Calculated properties

* RbSrPd4 (F-43m), (100) surface: DFT-r2SCAN vacuum work function 2.4 eV
* tetragonal diiron boride (I4/mcm, no. 140): DFT-r2SCAN largest atomic magnetic moment 2.45 μB, saturation magnetisation μ_0M_s 1.97 T, absolute DOS spin polarization at EF 58 % [experimental value: ordered moment 1.9 μB (tetragonal CuAl2-type, for Fe), saturation magnetisation 1.51 T (293 K)]
* rhombohedral NaAgBr2 (R-3m, no. 166): DFT-HSE06 computed E_gap 3.6 eV
* PaPt3Ge (I4mm): DFT-r2SCAN density 16.09 g/cc, energy above the convex hull of competing phases 64 meV/atom, E_coh 6.30 eV per atom, density of states at the Fermi energy 0.54 per eV per atom
* B-doped Si with a doping level of 10^19.4 cm⁻³ and a growth temperature of 1200 °C: HSE (25% exact exchange in Si, 33% in Ge) defect energies in mass action decimal logarithm of the hole number density per cubic centimetre 19.40, log10 concentration at the solubility limit (at./cm³) 19.68, chemical-potential supersaturation -0.131 eV
* ThCr2Si2-type BaRh2As2 (I4/mmm): DFT-PBE E_form -0.8 eV per atom
* tetragonal TiP2 (titanium diphosphide) (I4/mcm, no. 140), (1 1 0) surface: RPBE E_ads(H) from RPBE -0.03 eV, ΔE_ads(OH) at the RPBE level -0.19 eV, RPBE ΔΔE_ads (H − OH) 0.16 eV
* 20 um 3C-Ga3InN4 with 5E15/cm3 doping: Quantum ESPRESSO (PBE) breakdown voltage 129 V, critical electric field strength Ecr 0.474 MV/cm, log₁₀ tunnelling current density at breakdown -5.37 A/cm², field at which the electron impact ionization coefficient reaches 10⁴ cm⁻¹ 0.287 MV/cm, electron drift velocity vd at breakdown 2.09 10⁷ cm/s
* zinc-blende SiC(111) with NC bound to its Si face (strain −3%): our DFT code (LDA) grafting energy -0.324 eV per site, IE 10.2 eV, EA 9.10 eV
* Nb3Rh2Hg2 (I4/mmm): r2SCAN+rVV10 average volume per atom 17 Å³ per atom
* HfO2: the (−111) surface of monoclinic HfO2 with 1 C, 2 F and 3 H added, structure e04a13: DFT-r2SCAN net change in energy since the start -7.04 eV
* Ni5Zn3Ge2 (R-3m), (11-20) surface: RPBE E_ads(H) from RPBE -0.22 eV, ΔE_ads(CH3) at the RPBE level 1.23 eV, RPBE ΔΔE_ads (H − CH3) -1.45 eV